crystal; space group; system; theory; remark; result; expt.
Sc3HfSn2C2 (scandium hafnium tin carbide); P3m1; -; PBEsol; -; incompressibility 111 GPa; -
Mg4BrClI6; Cm; -; r2SCAN+D3(BJ)-ATM; -; V/N 32.6 Å^3/atom; -
intermetallic Cu5In; C2/m; -; PBEsol; -; formation energy per atom 0.03 eV atom⁻¹; -
intermetallic SrAu2ZnGa; I-4m2; -; HSE06; doubtful: it includes the strain energy of another functional's geometry; formation energy per atom -0.53 eV atom⁻¹; -
Ba2CdB2O6; C2/m; +3% axial strain along [010] at fixed cross-section; PBEsol; -; low-frequency dielectric constant 14.8; -
Li2ZrSe3; C2/m; -; PBEsol; -; "highest phonon frequency at q = 0 for the cell used in the calculation 299.0 cm-1; mh* (harmonic average over directions) 0.377 m_0"; -
Sr3Ti2PbO9 (strontium titanium lead oxide); P-3m1; -; r2SCAN+rVV10; -; calculated lowest direct bandgap 3.148 eV; -
B2 ruthenium aluminide; -; -; r2SCAN+SOC; -; V/N 13.3 Å^3/atom; volume 13.39 Å³/atom (diffraction)
sphalerite-type cadmium selenide; -; (111) in-plane biaxial strain of -1.5%; r²SCAN; -; "E_strain 3.867 meV per atom; mean biaxial stress (tension positive) -1.305 GPa"; -
Mg3SSe2; Immm; -; PBEsol; -; V/N 19.3 Å^3/atom; -
BaCa3Se4 (barium calcium selenide); Cmmm; -; PBEsol; -; "speed of sound (shear waves, polycrystal) 2.636 km/s; Debye temperature derived from elastic moduli 287.6 K"; -
wurtzite beryllium telluride; P63mc; (11-20) in-plane biaxial strain of +0.75%; PBEsol; -; calculated E_gap 2.06 eV; unstrained BeTe (zincblende, F-43m): band gap 2.7 eV
Si3CSn2; Imm2; under biaxial strain of +1.5% in the (100) plane, other dimensions fixed; rVV10; -; calculated E_gap 0.00 eV; -
intermetallic Mo3Ru2Cu; P4/mmm; -; HSE06; doubtful: it includes the strain energy of another functional's geometry; formation energy per atom 0.20 eV atom⁻¹; -
SnSi3 (tin silicide); R-3m; under biaxial strain of +3% in the (0001) plane, other dimensions fixed; CHGNet 0.3.0 (machine-learned potential); without LO-TO splitting; ω_max(Γ) 367 cm-1; -
intermetallic TiRuNiAl; F-43m; -; LDA; without LO-TO splitting; ω_max(Γ) 333 cm-1; -
LaTaAs2 (lanthanum tantalum arsenide); R-3m; -; MACE-MPA-0 (machine-learned potential); without LO-TO splitting; ω_max(Γ) 201 cm-1; -
intermetallic Cs2SrMgBi2; P-4m2; -; PBEsol; -; V/N 42.5 Å^3/atom; -
3R-NbSe2; R3m; -1.5% uniaxial strain along [11-20]; optB88-vdW; -; V/N 22.7 Å^3/atom; unstrained NbSe2 (R3m): volume 21.62 Å³/atom (diffraction)
K4HClBr2; P2/m; -; PBEsol+D3; -; calculated E_gap 3.86 eV; -
wurtzite gallium(III) arsenide; P63mc; -; PBEsol; -; calculated lowest direct bandgap 0.430 eV; GaAs (cubic, F-43m): band gap 1.35 eV
Al2Si2S3O3; P1; -; optB88-vdW; -; V/N 14.6 Å^3/atom; -
Zr2AuAg; P4mm; -; PBEsol; -; "ρ0λ averaged over transport directions 13.36 10⁻¹⁶ Ω m²; ρλ figure of merit for basal-plane transport 12.29 10⁻¹⁶ Ω m²; ρλ along the c-axis 16.17 10⁻¹⁶ Ω m²; polycrystalline Poisson's ratio ν (Hill average) 0.307; longitudinal sound velocity vl (polycrystalline) 4.502 km/s; speed of sound (shear waves, polycrystal) 2.374 km/s"; -
Mg2LaAs2; P-3m1; -; HSE06; -; calculated E_gap 0.00 eV; -
intermetallic Zn4NiAu; P4/mmm; -; r²SCAN; -; lowest zone-center optical phonon frequency (negative if imaginary) 73.53 cm-1; -
Cs2YbCl4; I4/mmm; at 4.5 GPa; N12; -; V/N 29.7 Å^3/atom; -
intermetallic BaAu2AgZn2; P-3m1; -; WC; -; formation energy per atom -0.38 eV atom⁻¹; -
Cd2HgZnSe4; Pmm2; -; GLLB-SC; -; me* 0.06 m_0; -
15R-SiC; R3m; -0.8% uniaxial strain along [11-20]; Tersoff (force field); -; lowest zone-center optical phonon frequency (negative if imaginary) 177.8 cm-1; -
L21 ZrCu2In; -; P = 4 GPa; LDA; -; "density of states within about 0.2 eV of the Fermi energy 0.309 states/eV per atom; ⟨vF⟩ 7.186 10⁵ m/s"; -
intermetallic NbPt2; Immm; uniaxial [010] strain of +2%; rMS-RPBEl; -; V/N 15.7 Å^3/atom; unstrained NbPt2 (Immm): volume 15.60 Å³/atom (diffraction)
TiSn2S3Se3; P3m1; -; HSE06+D3(BJ); without LO-TO splitting; ω_max(Γ) 362 cm-1; -